Simulation summary

Q: What does r2SCAN give for La3YPo4 [Pm-3m]?
A: The volume is 35.6 Å³ per atom.

Q: What does vdW-DF-cx give for CsRbH2Br2Cl2 [C2]?
A: The enthalpy of formation is -1.50 eV atom⁻¹.

Task: estimate the HSE06 result for Ba3W2O9 [R-3c].
Answer: volume 15.0 Å³ per atom
When it is measured, the volume is 14.80 Å³/atom (diffraction).

Task: estimate the MACE-MPA-0 (machine-learned potential) result for In2CrAlO6 [R3].
Answer: compression modulus 181 GPa